First-principles data

Formula  Symmetry  System  Functional  Result  observed
2H-SiC  P63mc  Ge substituting for C, 1 in 18  r2SCAN  lattice constant a 3.120 Å; lattice constant c 5.129 Å; mean distance from the doped site to its 4 nearest neighbours 2.177 Å; change in volume per atom 4.638 %  -
ThSi2-type barium digermanide  -  -  PBEsol  lattice constant a 4.732 Å; lattice constant c 14.64 Å; density 5.724 g/cm³; mean distance to the nearest neighbour 2.772 Å; mean distance from Ge to its 3 nearest neighbours 2.589 Å  a = 4.755, c = 14.73 Å (alpha-ThSi2 type, high-pressure phase, X-ray diffraction), density 5.6 g/cm³ (alpha-ThSi2 type, high-pressure phase, measured density)
MoSi2-type Al2Fe  I4/mmm, tetragonal  -  PBEsol  lattice constant a 2.971 Å; lattice constant c 8.476 Å; density 4.875 g/cm³; mean distance to the nearest neighbour 2.467 Å; shortest distance between two atoms 2.467 Å  a = 3.031, c = 8.496 Å (powder XRD)
Al2NP  P3m1  -  PBEsol  lattice constant a 3.460 Å; lattice constant c 5.767 Å  -
L12 ScIr3  Pm-3m  -  PBEsol  lattice constant a 3.895 Å; density 17.46 g/cm³; mean distance to the nearest neighbour 2.755 Å; shortest distance between two atoms 2.755 Å  -
Ni4Pd2PtMn  P4mm, tetragonal  silver on the platinum site (AgPt), on 1 of 4 sublattice sites  r2SCAN  lattice constant a 3.735 Å; lattice constant c 7.349 Å; mean distance from the doped site to its 12 nearest neighbours 2.680 Å; change in volume per atom 0.244 %  -
ZnS (zinc sulphide)  P3m1, trigonal  bismuth on the sulfur site (BiS), on 1 of 18 sublattice sites  PBE  lattice constant a 3.872 Å; lattice constant c 6.402 Å; mean distance from the doped site to its 4 nearest neighbours 2.638 Å; change in volume per atom 2.850 %  -
NdLaH6  R-3m, rhombohedral  lutetium on the neodymium site (LuNd), on 1 of 4 sublattice sites  LDA  lattice constant a 3.758 Å; lattice constant c 18.45 Å; mean distance from the doped site to its 8 nearest neighbours 2.172 Å; change in volume per atom -2.378 %  -
Al6P5N  P31m, trigonal  oxygen on the phosphorus site (OP) (site 1 of 2), on 1 of 15 sublattice sites  r2SCAN  lattice constant a 6.370 Å; lattice constant c 6.133 Å; mean distance from the doped site to its 4 nearest neighbours 2.179 Å; change in volume per atom -2.123 %  -
ordered Si0.875Ge0.125  Cm, monoclinic  -  PBE  lattice constant a 14.44 Å; lattice constant b 3.875 Å; lattice constant c 6.711 Å  -
PtNi3Si4  P4mm  Co substituting for Ni (site 2 of 3), 16.7% Co  PBE  lattice constant a 3.223 Å; lattice constant c 9.613 Å; mean distance from the doped site to its 10 nearest neighbours 2.523 Å; change in volume per atom -0.791 %  -
AlIn2P3  Cc, monoclinic  -  PBEsol  lattice constant a 7.014 Å; lattice constant b 12.16 Å; lattice constant c 7.012 Å; density 4.113 g/cm³; mean distance to the nearest neighbour 2.423 Å; β of the conventional cell 109.4 °  -
ordered BiSbSe1.5Te1.5  R3m, rhombohedral  arsenic on the tellurium site (AsTe) (site 2 of 3), on 1 of 12 sublattice sites  r²SCAN+D3(BJ)  lattice constant a 4.184 Å; lattice constant c 59.96 Å; mean distance from the doped site to its 3 nearest neighbours 2.740 Å; change in volume per atom -1.833 %  -
Ga3AsSb2  Cm, monoclinic  -  PBEsol  lattice constant a 7.302 Å; lattice constant b 12.66 Å; lattice constant c 4.214 Å  -
BiGaMg4  R-3m, rhombohedral  -  PBEsol  lattice constant a 4.666 Å; lattice constant c 23.63 Å; density 4.204 g/cm³; mean distance to the nearest neighbour 2.752 Å; shortest distance between two atoms 2.645 Å  -
ordered Hf0.5Zr0.25Ti0.25S2  C2/m, monoclinic  -  PBE+D3(BJ)  lattice constant a 12.96 Å; lattice constant b 3.555 Å; lattice constant c 12.30 Å; density 5.012 g/cm³; mean distance to the nearest neighbour 2.491 Å; β of the conventional cell 118.4 °  -